First-principles data

* BaZnSn (P63/mmc): r2SCAN meta-GGA volume 31.7 Å^3/atom [observed: volume = 31.37 Å³/atom (diffraction)]
* MgScAlO4 (P2/m), temperature: 300: r2SCAN meta-GGA largest eigenvalue of κ_lat (r2SCAN, phonon BTE, T = 300 K) 17.31 W/(m K), average lattice thermal conductivity κL at 300 K without isotope scattering (Boltzmann transport equation, r2SCAN) 13.98 W/(m K), relative weight of four-phonon processes in the scattering of heat-conducting phonons at 300 K (r2SCAN Boltzmann transport) 5.2 %, r2SCAN BTE mean free path Λ50 at 50% thermal conductivity accumulation at 300 K 47.0 nm, phononic thermal conductivity κph parallel to the crystallographic a axis at 300 K from the BTE at the r2SCAN level 13.61 W/(m K), b-axis lattice thermal conductivity at 300 K from the Boltzmann transport equation with r2SCAN 17.31 W/(m K) [observed: MgScAlO4 (R-3m): thermal conductivity = 6.2 W/(m K) (295 K, dc heated bar)]
* Bi3Se4(0001) slab (R-3m): r2SCAN+rVV10 specific surface energy 0.16 J m⁻²
* silver metasilicate (Cmc21): at 0 K, r2SCAN max. clamped EO coefficient rij 5.60 pm/V, constant-strain EO figure of merit n³r in the most favorable direction 50.1 pm/V, highest ratio of constant-strain n³r to relative permittivity along the field 2.96 pm/V